Calculated properties

cubic perovskite potassium manganese fluoride, (001)-plane biaxial strain: -1% by PBEsol -> cell volume per atom 14.4 Å3/atom; vs observed: unstrained KMnF3 (Pm-3m): volume = 14.68 Å³/atom (240 K, diffraction)
CoFe [C2/m] by SevenNet-0 (machine-learned potential) -> cell volume per atom 11.3 Å3/atom; vs observed: CoFe (Pm-3m): volume = 11.66 Å³/atom (diffraction)
AlSc2In2N5 [R3m] by PBE -> cell volume per atom 11.5 Å3/atom
HfZrTi2O8 [C2/m] by PBEsol -> cell volume per atom 11.4 Å3/atom
HgPbS2 [P4/mmm] by PBEsol -> cell volume per atom 23.0 Å3/atom
niobium, (001)-plane biaxial strain: +0.75% by r²SCAN+SOC -> cell volume per atom 18.1 Å3/atom; vs observed: unstrained Nb (Im-3m): volume = 17.98 Å³/atom (diffraction)
Ga2Al2GeO8 [Cm], uniaxially strained by -1% along [001] by PBEsol -> cell volume per atom 10.4 Å3/atom
CaMgAsI [Pmm2] by LDA -> cell volume per atom 34.7 Å3/atom
Zr2HfCN2 [P3m1] by PBEsol -> cell volume per atom 12.0 Å3/atom
HgSnGeO [R3m] by PBE -> cell volume per atom 25.2 Å3/atom
ZrTi [Pm-3m] by PBEsol -> cell volume per atom 19.2 Å3/atom
AlB2N3 [R32], under 0.5 GPa pressure by rVV10 -> cell volume per atom 10.3 Å3/atom